Crystal & Symmetry & Case & Functional & Remark & Result & measured \\
\hline
Li2Sn2O5 & Ccc2 & +1% uniaxial strain along [010] & MACE-MPA-0 (machine-learned potential) & - & average volume per atom 15.7 Å³/atom & - \\
zinc-blende AlAs & F-43m & -4.5% biaxial strain in the (001) plane, other dimensions held & DFT (PBE) & without LO-TO splitting & top zone-centre optical mode 389 cm^-1 & unstrained AlAs (zinc blende, F-43m): highest zone-centre phonon = 363 cm⁻¹ (Raman) \\